Computed values

Within DFT-PBE, cubic titanium(II) hydride is found to have a volume of 7 Å³ per atom. Experimentally, it has a volume of 7.25 Å³/atom (diffraction).

Within DFT-PBEsol, Zr<sub>2</sub>CN (P-3m1) is found to have a volume of 12 Å³ per atom.

delafossite copper(I) gallium oxide (R-3m) was studied in PET-OMat-S+D3(BJ) (machine-learned potential), where its volume equals 11 Å³ per atom. In the lab, it shows a volume of 11.32 Å³/atom (diffraction).

Within DFT (LDA), anatase TiO2 (I41/amd) is found to have a volume of 11 Å³ per atom. In experiments on it, the volume is 11.36 Å³/atom (diffraction).

Within DFT-PBEsol, CaF2-type cobalt disilicide (ε_[110] = +1%, uniaxial) is found to have a volume of 13 Å³ per atom. Experiment gives unstrained CoSi2 (Fm-3m) a volume of 12.87 Å³/atom (diffraction).

Within MACE-MPA-0 (machine-learned potential), rutile ruthenia is found to have a volume of 11 Å³ per atom. Experiment gives RuO2 (P42/mnm) a volume of 10.45 Å³/atom (diffraction).

gamma-TiCu (P4/nmm) (-3.6% biaxial strain in the (110) plane) was studied in DFT-PBE, where its volume equals 14 Å³ per atom. Measurements on unstrained TiCu (P4/nmm) find a volume of 14.22 Å³/atom (diffraction).

diamond (carbon) (pressure: 12 GPa) was studied in DFT-PBEsol, where its volume equals 5 Å³ per atom. In the lab, C (Fd-3m) at ambient pressure shows a volume of 5.67 Å³/atom (313 K, diffraction).